Computed values

PET-OMAD-S (machine-learned potential) gives MgBeGe2As4 in I-4 an atomic volume of 22.1 Å3/atom.
HSEsol predicts that orthorhombic MoNi in #51 has an atomic volume of 12.4 Å3/atom.
r²SCANh predicts that orthorhombic In₂SnTeO₈ in #65 (at 4 GPa) has an atomic volume of 12.0 Å3/atom.
r2SCAN meta-GGA predicts that rhombohedral LaPtNiZn in #160 has an atomic volume of 19.6 Å3/atom.
r2SCAN meta-GGA predicts that tetragonal strontium titanium trioxide in #140 has an atomic volume of 11.9 Å3/atom. In the lab, it shows a volume of 11.84 Å³/atom (diffraction).
rev-vdW-DF2 gives rhombohedral Pt₃TeSe₅ in #146 an atomic volume of 22.2 Å3/atom.
OFR2 predicts that In2GeS in I-42d has an atomic volume of 27.2 Å3/atom.
GGA-PBEsol predicts that tetragonal NbMoN in #129 (-1% biaxial strain in the (001) plane) has an atomic volume of 12.0 Å3/atom.
vdW-DF2 gives CuAuF4 in C2/m an atomic volume of 15.0 Å3/atom.
DFT-LDA predicts that rhombohedral Pb₂CdSn₂S₅ in #166 has an atomic volume of 23.0 Å3/atom.
GGA-PBEsol gives triclinic ordered Zn₀.₅Cd₀.₅Se₀.₂₅S₀.₇₅ in #1 an atomic volume of 21.8 Å3/atom.
GGA-PBEsol predicts that orthorhombic ordered Ba₀.₂₅Ca₀.₇₅Te in #65 has an atomic volume of 33.8 Å3/atom.
BLYP predicts that monoclinic NiAgCu₂ in #10 has an atomic volume of 14.1 Å3/atom.
MACE-MPA-0 (machine-learned potential) predicts that cubic Zn₆GeO₈ in #225 has an atomic volume of 10.8 Å3/atom.
r2SCAN meta-GGA gives hexagonal MgZnY in #189 an atomic volume of 23.9 Å3/atom.
r²SCAN-L predicts that hexagonal CuSnBi in #186 (at 4 GPa) has an atomic volume of 23.4 Å3/atom.
HSE06 hybrid DFT predicts that monoclinic HfTaPd₁₀ in #12 has an atomic volume of 15.4 Å3/atom.
GGA-PBEsol gives tetragonal Si₂GeC in #115 an atomic volume of 14.9 Å3/atom.
r2SCAN meta-GGA gives rhombohedral ordered Ga₀.₂₅Al₀.₇₅P₀.₇₅As₀.₂₅ in #160 an atomic volume of 21.0 Å3/atom.
PET-MAD-S 1.6 (machine-learned potential) predicts that trigonal In₄Al₂N₅Sb in #156 has an atomic volume of 16.2 Å3/atom.
r²SCAN+SOC predicts that trigonal LaPt₂CuSi₂ in #164 has an atomic volume of 17.8 Å3/atom.
r2SCAN meta-GGA gives tetragonal Pb₂CaAsBr₂Cl in #123 an atomic volume of 31.7 Å3/atom.
r2SCAN meta-GGA predicts that rhombohedral Pb₃CdSTe₃ in #160 has an atomic volume of 30.9 Å3/atom.
r2SCAN meta-GGA predicts that tetragonal Cd₂SiS₄ in #121 (+2% uniaxial strain along [100]) has an atomic volume of 24.9 Å3/atom.